First-principles data

SrMoO4 in P21/c (temperature: 300) was studied in r2SCAN+U, where its lattice thermal conductivity along the most conductive direction at 300 K (BTE, r2SCAN+U) equals 1.29 W/m-K, its orientation-averaged κph at 300 K with all elements monoisotopic (Boltzmann transport, r2SCAN with a Hubbard U correction) equals 1.12 W/m-K, its r2SCAN+U BTE 4ph share of heat-carrying phonon scattering at T = 300 K equals 14.2 %, its phonon mean free path at 50% cumulative lattice thermal conductivity at 300 K (BTE, r2SCAN+U) equals 7.0 nm, its lattice thermal conductivity along the a axis at 300 K from the Boltzmann transport equation with r2SCAN+U equals 0.91 W/m-K and its b-axis κL at 300 K from the phonon BTE with r2SCAN+U equals 1.17 W/m-K. As measured, SrMoO4 (I41/a) has a thermal conductivity of 4.2 W/(m K) (in the basal plane, 300 K). InMoO3 (indium molybdenum oxide) in R-3, rhombohedral (temperature: 300) was studied in r2SCAN+U (remark: without scattering by spins), where its lattice thermal conductivity along the most conductive direction at 300 K (BTE, r2SCAN+U) equals 17.46 W/m-K, its orientation-averaged κph at 300 K with all elements monoisotopic (Boltzmann transport, r2SCAN with a Hubbard U correction) equals 15.93 W/m-K, its lattice thermal conductivity along the a axis at 300 K from the Boltzmann transport equation with r2SCAN+U equals 14.85 W/m-K, its b-axis κL at 300 K from the phonon BTE with r2SCAN+U equals 14.85 W/m-K and its c-axis lattice thermal conductivity at 300 K from the Boltzmann transport equation with r2SCAN+U equals 17.46 W/m-K. Within r2SCAN+U, PbCuGe2O6 in P21/c (temperature: 300) (remark: without scattering by spins) is found to have a lattice thermal conductivity along the most conductive direction at 300 K (BTE, r2SCAN+U) of 2.40 W/m-K, an orientation-averaged κph at 300 K with all elements monoisotopic (Boltzmann transport, r2SCAN with a Hubbard U correction) of 1.88 W/m-K, a lattice thermal conductivity along the a axis at 300 K from the Boltzmann transport equation with r2SCAN+U of 1.42 W/m-K, a b-axis κL at 300 K from the phonon BTE with r2SCAN+U of 1.82 W/m-K and a c-axis lattice thermal conductivity at 300 K from the Boltzmann transport equation with r2SCAN+U of 2.29 W/m-K. KGaV2O7 in P21/c (temperature: 300) was studied in r2SCAN+U, where its lattice thermal conductivity along the most conductive direction at 300 K (BTE, r2SCAN+U) equals 1.49 W/m-K, its orientation-averaged κph at 300 K with all elements monoisotopic (Boltzmann transport, r2SCAN with a Hubbard U correction) equals 1.16 W/m-K, its r2SCAN+U BTE 4ph share of heat-carrying phonon scattering at T = 300 K equals 25.5 %, its phonon mean free path at 50% cumulative lattice thermal conductivity at 300 K (BTE, r2SCAN+U) equals 1.0 nm, its lattice thermal conductivity along the a axis at 300 K from the Boltzmann transport equation with r2SCAN+U equals 0.99 W/m-K and its b-axis κL at 300 K from the phonon BTE with r2SCAN+U equals 1.02 W/m-K.